DFT results

Zr2Co2Li (Immm, orthorhombic), uniaxial [010] strain of -3% by PBEsol => mean atomic volume 15.0 Å³/atom
PbSn4Se5 (C2/m, monoclinic), biaxial ε∥ = +1.2%, (001) plane by GAM => mean atomic volume 31.5 Å³/atom
La6Co2Mn (P-31m) by PBEsol => mean atomic volume 28.4 Å³/atom
CO2 (carbon dioxide) (Pbcn, orthorhombic) by PET-OMAD-S+D3(BJ) (machine-learned potential) => mean atomic volume 15.0 Å³/atom [expt.: CO2 (Pa-3): volume 14.82 Å³/atom (150 K, diffraction)]
Rb2CdPbTe4 (P4/nbm, tetragonal) by PET-OMat-S (machine-learned potential) => mean atomic volume 39.2 Å³/atom
C2H2N2S2 (Pbca, orthorhombic), at 1.5 GPa by r2SCAN+D3(BJ)-ATM => mean atomic volume 12.9 Å³/atom [expt.: C2H2N2S2 (Pbca) at ambient pressure: volume 14.53 Å³/atom (296 K, diffraction)]
MnB4 (Pnnm), -0.75% uniaxial strain along [001] by PBEsol => mean atomic volume 7.1 Å³/atom [expt.: unstrained MnB4 (C2/m): volume 7.33 Å³/atom (diffraction)]
WPd2Pt (I4/mmm) by r2SCAN => mean atomic volume 15.0 Å³/atom